formula	symmetry	system	measured	theory	remark	result
EuCo₂Ge₂	I4/mmm	-	-	DFT-PBEsol	-	magnetic moment 1.38 Bohr magnetons per atom
TlNbO3	P4mm	-	-	DFT-PBEsol	doubtful: it relaxed to a cell whose proportions differ from the given one's by over 8%	formation enthalpy -2.16 eV/atom
SiTeS	I2₁2₁2₁	-	-	DFT-PBEsol	-	cell volume per atom 27.3 Å^3/atom
SrPdZnGa	R3m	-	-	DFT-PBEsol	-	average DOS within approximately ±0.2 eV of the Fermi level 0.490 states/eV per atom; mean Fermi speed 5.131 10⁵ m/s; GH 22.61 GPa; E_VRH 60.10 GPa; elastic modulus C11 125.7 GPa; elastic modulus C12 68.45 GPa
wurtzite AlN	-	-	thermal conductivity 260 W/(m K) (substrate ceramic), thermal conductivity 2.85 W/(cm K) (wurtzite, 300 K, highest measured value), thermal conductivity 2.85 W/(cm K) (2H)	DFT-r2SCAN	-	lowest q = 0 optical phonon frequency ν_opt (minus sign if imaginary) 249.4 cm-1; mean κ_lat (T = 300 K) 329.8 W/mK; κ_lat ⊥ c at 300 K 342.0 W/mK; κph ∥ c at 300 K 305.4 W/mK; isotropic average of the lattice thermal conductivity tensor at 300 K in the absence of isotopic disorder 330.2 W/mK
AlB3SbAs3	Cm	-	-	optB86b-vdW	doubtful: it includes the strain energy of another functional's geometry	mixing energy relative to AlB₃As₄ and AlB₃Sb₄ in the Cm structure 54.37 meV/atom
Ti6O	P-31m	-2% uniaxial strain along [11-20]	unstrained Ti6O (P-31m): volume 15.43 Å³/atom (diffraction)	HISS	-	cell volume per atom 14.8 Å^3/atom
BaSbO₃	R3̄	-	-	vdW-DF2	doubtful	directionally averaged hole effective mass (harmonic mean) 0.720 m_0
In4NSb3	R3m	-	-	MS-PBEl	-	calculated electronic band gap 0.00 eV
KAlGeO4	I-4	-	-	DFT-HSE06	-	calculated smallest valence-to-conduction band gap at the same k-point 5.973 eV; directionally averaged hole effective mass (harmonic mean) 3.374 m_0
Ca₂AuO₂Br	R3̄m	-3% biaxial strain in the (0001) plane	-	DFT-PBEsol	without LO-TO splitting	top zone-centre optical mode 606 cm-1
AgCd₂AlS₄	I4̄2m	-	-	PET-OMat-S+D3(BJ) (machine-learned potential)	-	cell volume per atom 22.9 Å^3/atom